Ca3Mg4Ge4 (C2/m), Sb substituting for Ge (6-fold site), 1 in 12; HSE; substitutional energy -0.20 eV
Pd7In, (100) film, thickness ≈ 8 Å, Mg substituted for the outermost In; HISS; DOS near EF (about ±0.2 eV) 0.567 states/eV per atom
LaMnTiGe2 (I-4m2), (100) slab, thickness t = 4.1 Å; r²SCAN (remark: doubtful); net spin moment 0.30 Bohr magnetons per atom
YAlC (Cmcm), (110) surface, 16.2 Å film; GGA-PBEsol; DOS near EF (about ±0.2 eV) 0.403 states/eV per atom
Zr2NbPt9 (P4/mmm), neutral Nb-on-Pt antisite (site 4 of 4), 24-atom cell; r²SCAN; average nearest-neighbor outward relaxation at the defect site -0.001 angstrom; maximum change in position of a host atom 0.049 angstrom
CsRb2Cr3Se6 (Cm); LDA; E_form -0.77 eV/atom
Sr2ScO3F (P4/nmm); DD-RSH-CAM; calculated width of the largest electronic gap close to EF 6.968 eV; calculated gap between the highest occupied and lowest unoccupied levels 6.968 eV; vs expt.: Sr2ScO3F (K2MgF4-type layered perovskite, I4/mmm): band gap 5.38 eV (powder, diffuse reflectance spectroscopy)
MgIrZn2 (I4/mmm), (100) slab, thickness t = 7.6 Å; GGA-PBEsol; workfunction 4.21 eV
NiFe, (110) film, ≈9-Å-thick layer, film plane {100} in the underlying cubic frame; r²SCAN; net spin moment 1.76 Bohr magnetons per atom
HgInPSe (R3m), (11-20) slab, thickness t = 10.5 Å; HISS; calculated min. direct gap 1.760 eV
Ba2MgAsSb (Cmc21); BLYP; hole conductivity effective mass (directional harmonic mean) 0.324 mₑ
ZrTi2MoN2 (P2/m), substitutional oxygen on the nitrogen site (O_N) (next to 4 Ti and 2 Zr), 1 of 8 replaced; r²SCAN; a-axis lattice constant 4.867 angstrom; unit-cell edge length b 3.035 angstrom; c lattice constant 10.54 angstrom; doped-site bond distance d_avg, averaged over the 6 nearest neighbours 2.137 angstrom; per-atom volume change ΔV/V0 -0.167 %
Rh3Ni (Pm-3m), (111) slab, thickness t = 10.7 Å; PET-OMat-S (machine-learned potential); E_surf 1.88 J/m^2
Pd3In7 (Im-3m), substitutional nickel on the palladium site (Ni_Pd), 1 of 12 replaced; HISS; DOS near EF (about ±0.4 eV) 0.178 states/eV per atom
Nb2VS6 (P-31m); HISS (remark: doubtful); calculated Eg 0.29 eV
InAsS3 (Immm); r²SCAN (remark: doubtful: two programs disagree under PBEsol); calculated Eg 1.03 eV